tetragonal Sn4AgPt3Ba2 (P-4m2, #115); DFT-HSE06; formation energy per atom: -0.78 eV atom⁻¹
orthorhombic indium monosulfide (Pnnm, #58); GLLB-SC; m_e*: 0.52 mₑ; vs observed: electron mass 0.4 m_e (orthorhombic)
tetragonal SnZrBa2O6 (P4/mmm, #123); DFT (LDA); calculated E_g^dir: 2.574 eV; vs observed: BaZr0.5Sn0.5O3 (alloy, Pm-3m): band gap 4.2 eV (UV-vis diffuse reflectance at room temperature)
orthorhombic AlMn3Mo2 (Cmmm, #65); PBEsol+DMFT; largest persistent d-electron local moment in the paramagnet: 0.290 μB; maximum equal-time d-shell moment: 1.953 μB; quasiparticle mass renormalization: 1.398
alpha-cadmium diphosphide, at p = 3 GPa; DFT-r2SCAN; average volume per atom: 22.4 A^3/atom; vs observed: CdP2 (Pna21) at ambient pressure: volume 23.07 Å³/atom (diffraction)
SnCd2STe2 (P-3m1); mBEEF; calculated energy gap: 0.00 eV
tetragonal carbon diselenide (P4_2/mnm, #136), at a pressure of 0.5 GPa, P41212 starting geometry; evGW0@r²SCAN; calculated energy gap: 4.41 eV
orthorhombic Pb2CaTe2Se (Immm, #71); DFT-r2SCAN; incompressibility: 44 GPa
Nb3SnGe5 (C2); DFT-HSE06; formation energy per atom: -0.33 eV atom⁻¹
orthorhombic Zn6SSe2Te3 (Amm2, #38); DFT-PBEsol; m_e*: 0.10 mₑ
rhombohedral DyCsO2 (R-3m, #166); DFT-HSE06; maximum site-projected spin moment: 4.878 μB
orthorhombic Co10VTa5 (Immm, #71); DFT-PBEsol; cell parameter a: 6.727 angstrom; length of lattice vector b: 7.687 angstrom; c: 7.697 angstrom; ρ_calc: 12.89 g cm⁻³; ⟨d_NN⟩: 2.453 angstrom; distance from vanadium to the closest atom in its first coordination shell: 2.366 angstrom